compound, space group, observed, theory, result
Cd14GeSe16, Cm, -, r2SCAN+rVV10, density 5.55 g/cm³; energy above competing phases 36 meV/atom; cohesive energy 2.78 eV/atom
Fe5SiB2, I4/mcm, "saturation moment per atom = 1.169 μB (tetragonal Cr5B3-type, powder, 10 K, M(H) magnetisation)", r2SCAN, largest atomic moment 2.57 μB; magnetisation 1.66 T; size of the spin polarisation at Fermi level 38 %; lead of parallel spins over the best other order 32 meV per magnetic atom
Ba6Y6RhPd24Zn8, Pm-3m, -, r2SCAN, density 8.31 g/cm³; energy above competing phases 23 meV/atom; cohesive energy 4.11 eV/atom; states at Fermi level 0.32 per eV per atom
Rb2ZnI4, P21/m, -, r2SCAN, net magnetic moment 0.00 μB per atom